tetragonal N8Si5Ti (I-4); LDA; calculated lowest direct band-gap energy E_dir: 2.666 eV
2H-AsIn, under biaxial strain of -3% in the (0001) plane; HSE06; calculated lowest direct band-gap energy E_dir: 0.519 eV [experimental value: AsIn (wurtzite, P63mc): band gap 0.44 eV (nanostructure, 300 K, polarized photocurrent spectroscopy)]
hexagonal AlCdS7Y3 (P63), under biaxial strain of -0.75% in the (0001) plane; PBE0@PBE; calculated lowest direct band-gap energy E_dir: 3.955 eV
CdPO3 (R3), -1.2% uniaxial strain along [0001]; PBE; calculated lowest direct band-gap energy E_dir: 1.658 eV
trigonal MoSTe3W (P3m1); PBEsol0; calculated lowest direct band-gap energy E_dir: 1.444 eV
hexagonal WO3 (P6/mmm); PBE; calculated lowest direct band-gap energy E_dir: 1.416 eV [experimental value: WO3 (P21/c): smallest direct gap 3.5 eV (direct optical gap, photoelectrochemical)]
Sc4HfZrSi2O14 (Cm); HSEsol; calculated lowest direct band-gap energy E_dir: 6.678 eV
monoclinic Cd6S3Se2Te (Cm); HSE06@PBE; calculated lowest direct band-gap energy E_dir: 1.288 eV
cubic perovskite O3PbSn (Pm-3m); GW (G0W0 from PBE); calculated lowest direct band-gap energy E_dir: 3.142 eV [experimental value: O3PbSn (Fd-3m): band gap 2.8 eV (powder, UV-vis diffuse reflectance)]
monoclinic AlCu2InO4 (C2/m); PBE+U; calculated lowest direct band-gap energy E_dir: 1.198 eV
cubic CsI; AM05; calculated lowest direct band-gap energy E_dir: 3.877 eV [experimental value: band gap 6.4 eV (host lattice of activated phosphor)]
monoclinic HfPtS4 (P2/m), under biaxial strain of +2.4% in the (100) plane; HSE06; calculated lowest direct band-gap energy E_dir: 1.838 eV
cubic KLaMgMoO6 (F-43m); PBE0@PBE; calculated lowest direct band-gap energy E_dir: 4.553 eV
BiSbO4 (Cmmm), +0.8% uniaxial strain along [001]; GW (G0W0 from PBE); calculated lowest direct band-gap energy E_dir: 2.665 eV
orthorhombic C2GeO6 (C222); HSE06; calculated lowest direct band-gap energy E_dir: 6.518 eV
orthorhombic Sb2Se3 (Pnma); GLLB-SC; calculated lowest direct band-gap energy E_dir: 1.494 eV [experimental value: smallest direct gap 1.17 eV (orthorhombic, 298 K)]